How well do first-principles methods describe SiBCNH3Cl5 (P21/m)?

Volume: calculated: r²SCAN+rVV10 17.59 Å³/atom; r²SCAN+D3(BJ) 17.88 Å³/atom; r2SCAN 19.31 Å³/atom; MACE-MPA-0+D3(BJ) (machine-learned potential) 18.82 Å³/atom; rVV10 17.59 Å³/atom; LDA 16.25 Å³/atom | experiment: 18.13 Å³/atom (100 K, diffraction)